| compound | space group | case | observed | functional | result |
|---|---|---|---|---|---|
| ScGaO3 | R3m, No. 160 | - | - | MACE-MPA-0 (machine-learned potential) | frequency of the lowest Γ-point optical mode (negative values denote imaginary frequencies) 60.67 cm-1 |
| PtHfS4 | P2/m, No. 10 | under uniaxial strain of +1% in the [100] direction | - | PBE+D3(BJ) | frequency of the lowest Γ-point optical mode (negative values denote imaginary frequencies) -84.09 cm-1 |
| potassium metaniobate (KNbO3) | Amm2, No. 38 | - | volume = 12.94 Å³/atom (diffraction) | MACE-MPA-0+D3(BJ) (machine-learned potential) | mean atomic volume 13 Å³ per atom |
| MoZrCaSrO6 | Pmmm, No. 47 | - | - | DFT (PBEsol) | mean atomic volume 13 Å³ per atom |
| AlGa2As3 | Imm2, No. 44 | under uniaxial strain of -0.8% in the [010] direction | - | GLLB-SC | mh* (harmonic average over directions) 0.153 m_0 |
| Pd4SnTe5Se5 | P3m1, No. 156 | under uniaxial strain of -0.75% in the [1-100] direction | - | r2SCAN+rVV10 | density of states within about 0.4 eV of the Fermi energy 0.450 states/eV per atom; total energy per atom referenced to zero strain 0.308 meV per atom; σ (uniaxial, tension positive) -0.505 GPa |
| ZnLiCsF4 | P4/mmm, No. 123 | under 2 GPa pressure | - | DFT (r2SCAN) | length of lattice vector a 3.997 Å; c-axis lattice parameter 6.742 Å; ρ 4.335 g cm⁻³; mean NN distance 2.140 Å; shortest F–neighbor distance in the first coordination shell 1.939 Å; maximum first-shell F–neighbour separation r_max 1.999 Å |
| orthorhombic diruthenium trisilicide | - | - | band gap = 0.7 eV (orthorhombic, bulk sample, from intrinsic conduction, high-temperature resistivity) | PBE0@PBE | calculated band gap Eg 1.7 eV |
| WTiO5 | Amm2, No. 38 | sheared by +2.25% between the [100] and [010] axes | - | PET-MAD-S 1.6 (machine-learned potential) | total energy per atom referenced to zero strain 1.344 meV per atom; shear component of the stress tensor 1.490 GPa |
| SnHfSr2O6 | P4/mmm, No. 123 | - | - | PBEsol+SOC | calculated direct gap Eg,dir 2.971 eV |
| NbSiBi | P4/nmm, No. 129 | - | - | DFT (r2SCAN) | bulk elastic modulus 119 GPa |
| VTaS5 | Pm, No. 6 | - | - | DFT (r2SCAN) | density of states within about 0.2 eV of the Fermi energy 0.405 states/eV per atom |